Calculated properties

BLYP run on AlIrHfSr (F-43m) (remark: doubtful: it includes the strain energy of another functional's geometry) finished: E_f = -0.23 eV atom⁻¹
r2SCAN run on alpha-tin monosulfide (remark: without LO-TO splitting) finished: ω_max(Γ) = 295 cm-1
r2SCAN run on NiPt2Fe (P4/mmm), uniaxially strained by -2.25% along [001], zero transverse strain (remark: without LO-TO splitting) finished: ω_max(Γ) = 246 cm-1
PET-OMAD-S (machine-learned potential) run on AlAu2 (C2/m) (remark: without LO-TO splitting) finished: ω_max(Γ) = 297 cm-1
SCAN run on Mo2ReS4SeTe (Cm) (remark: doubtful: it includes the strain energy of another functional's geometry) finished: mixing energy relative to Mo3S4SeTe and Re3S4SeTe in the Cm structure = 27.78 meV/atom
HSE06 run on ZnCaBa (P4/mmm) (remark: doubtful: it includes the strain energy of another functional's geometry) finished: E_f = -0.10 eV atom⁻¹
PBEsol run on Mo2BP (P63/mmc) (remark: without LO-TO splitting) finished: ω_max(Γ) = 630 cm-1
r2SCAN run on AcSBr (P4/nmm), +1.2% [001] uniaxial strain finished: mean atomic volume = 32.4 Å^3/atom
PBEsol run on Ni2YGeP (I4mm) finished: mean density of states in a window of roughly ±0.2 eV centred on EF = 0.445 states/eV per atom, GH = 75.48 GPa, modulus of elasticity (Hill average) = 193.3 GPa, C11 = 247.8 GPa, C12 = 68.75 GPa, C13 = 114.3 GPa
MACE-MPA-0 (machine-learned potential) run on AgCuO2 (Pmmm) finished: mean atomic volume = 13.3 Å^3/atom; vs experiment: AgCuO2 (R-3m): volume 12.39 Å³/atom (diffraction)
GFN1-xTB (tight binding) run on ZrSi3C4 (Amm2) finished: lowest optical phonon frequency at Γ (imaginary shown as negative) = 115.4 cm-1
HSE06 run on BiLi3S4 (I-42m) finished: mean atomic volume = 22.4 Å^3/atom
r2SCAN+D3(BJ) run on BiAsTe3 (Cm) finished: mean first-shell distance ⟨R⟩ for the Bi site = 3.071 Å
r2SCAN run on hafnium germanate (I41/a), +2.4% [100] uniaxial strain finished: c lattice constant = 10.45 Å, density ρ = 8.363 g/cm³, average nearest-neighbour interatomic distance = 1.837 Å, minimum first-shell coordination distance d_min of Ge = 1.774 Å, longest center-to-vertex distance in the Ge coordination polyhedron = 1.781 Å, mean transverse strain ε_trans = -0.708 %; vs experiment: unstrained HfGeO4 (I41/a): a = 4.862, c = 10.497 Å
vdW-DF3-opt2 run on Al2Ta (P4/mmm) finished: mean atomic volume = 21.0 Å^3/atom
rVV10 run on Ti2CCl2 MXene finished: lowest optical phonon frequency at Γ (imaginary shown as negative) = 138.9 cm-1